## B4AsP3 in I-42m
DFT (r2SCAN) results
formation energy: -0.38 eV/atom

## rhombohedral Mn$_2$Ni$_8$Ga$_3$Al$_2$Si in #160
DFT (r2SCAN) results
formation energy: -0.41 eV/atom

## hexagonal Sc$_3$As$_2$S in #194
DFT (r2SCAN) results
formation energy: -1.76 eV/atom

## tetragonal Hf$_2$Rh$_5$PtB in #123
DFT (r2SCAN) results
formation energy: -0.94 eV/atom

## KAgMo6S6 in P-6
DFT (r2SCAN) results
formation energy: -0.72 eV/atom

## Mg2Ti3O8 in C2/m
r2SCANh results
formation energy: -3.23 eV/atom

## orthorhombic AlO(OH) in #36
DFT (r2SCAN) results
formation energy: -2.49 eV/atom
lab value: formation enthalpy -995.3 kJ/mol (powder, high-temperature oxide-melt calorimetry)

## trigonal Sr$_3$Pd$_2$Cu in #164
DFT (r2SCAN) results
formation energy: -0.34 eV/atom

## monoclinic TlV$_3$O$_8$ in #11
DFT (r2SCAN) results
formation energy: -2.33 eV/atom

## orthorhombic ordered CaSn$_{0.5}$Ge$_{0.5}$Te$_2$ in #74
r2SCAN+rVV10 results
formation energy: -0.99 eV/atom

## cubic ordered Mg$_{0.75}$Hg$_{0.25}$Te in #215
HSEsol results
formation energy: -0.82 eV/atom

## Rb2WO3(TeO3) in P-43m
DFT (r2SCAN) results
formation energy: -1.94 eV/atom

## D022 VPt$_3$ in #139
DFT (r2SCAN) results
formation energy: -0.52 eV/atom
lab value: formation enthalpy -110 kJ/mol (direct synthesis calorimetry at 1473 K)

## Ti2Be17 in R-3m
DFT (r2SCAN) results
formation energy: -0.21 eV/atom

## orthorhombic ZrWRe$_2$N$_6$ in #20, no spin
DFT (r2SCAN) results
formation energy: -0.76 eV/atom

## tetragonal Ni$_3$PtZn$_4$ in #123
DFT (r2SCAN) results
formation energy: -0.33 eV/atom

## beta-cristobalite SiO$_2$ in #122
DFT (r2SCAN) results
formation energy: -3.06 eV/atom
lab value: SiO2 (α-quartz, P3121): formation enthalpy -217 kcal/mol, or -3.14 eV/atom

## orthorhombic Mg$_2$Ga in #62
DFT (r2SCAN) results
formation energy: -0.14 eV/atom
lab value: Mg2Ga (P-62c): formation enthalpy -27.2 kJ/mol (derived from measured fusion and liquid mixing enthalpies, fusion and mixing calorimetry)

## GaAsHCl in P3m1
r2SCAN+rVV10 results
formation energy: -0.58 eV/atom

## monoclinic Rb$_5$AlO$_4$ in #14
DFT (r2SCAN) results
formation energy: -1.80 eV/atom

## orthorhombic CuTiO$_3$ in #73
r2SCAN+U results
formation energy: -2.25 eV/atom

## monoclinic V$_3$CrCoB$_4$ in #8
DFT (r2SCAN) results
formation energy: -0.66 eV/atom

## monoclinic Cs$_2$RbAg in #11
DFT (r2SCAN) results
formation energy: 0.03 eV/atom

## orthorhombic Ti$_4$Be$_5$Si$_3$ in #38
DFT (r2SCAN) results
formation energy: -0.49 eV/atom

## rhombohedral CaNd$_6$Sc$_7$Te$_{14}$ in #148
DFT (r2SCAN) results
formation energy: -1.48 eV/atom

## tetragonal PbSi$_2$O$_6$ in #136
r2SCAN+rVV10 results
formation energy: -2.14 eV/atom

## trigonal CuZnS$_2$ in #156
DFT (r2SCAN) results
formation energy: -0.58 eV/atom

## hexagonal NiZrS$_2$ in #186, no spin
r2SCAN+rVV10 results
formation energy: -1.39 eV/atom

## orthorhombic MgBeS$_2$ in #33
r2SCAN+rVV10 results
formation energy: -1.40 eV/atom

## cubic Co$_2$Pt$_3$O$_8$ in #212
r2SCAN+U results
formation energy: -0.84 eV/atom

## tetragonal CaLaAg$_2$O$_4$ in #123
DFT (r2SCAN) results
formation energy: -1.86 eV/atom

## monoclinic SnWO$_4$ in #15
r2SCAN+rVV10 results
formation energy: -1.98 eV/atom
lab value: SnWO4 (phase not stated): formation enthalpy -1163 kJ/mol (298 K)